Computed values

crystal; symmetry; system; functional; remark; result; observed
NbOI2; #12; -; HSE06+D3; -; computed electronic band gap 1.59 eV; NbOI2 (C2): optical gap 1.74 eV (nanostructure, 100 nm, optical absorption)
AgHg2GaS4; #121; +1% equibiaxial strain in (001); DFT (r2SCAN); -; lowest ω_opt(Γ) (< 0 if imaginary) 25.19 cm⁻¹; -
CsRb3Te4; Pm; -; DFT (PBEsol); doubtful; "orientationally averaged electronic relative permittivity ε_r,∞ 6.548; static refractive index n(0) averaged over directions 2.559"; -
ordered Mg0.75Zn0.25Te; #215; -; PBEsol+D3(BJ); -; computed electronic band gap 1.78 eV; -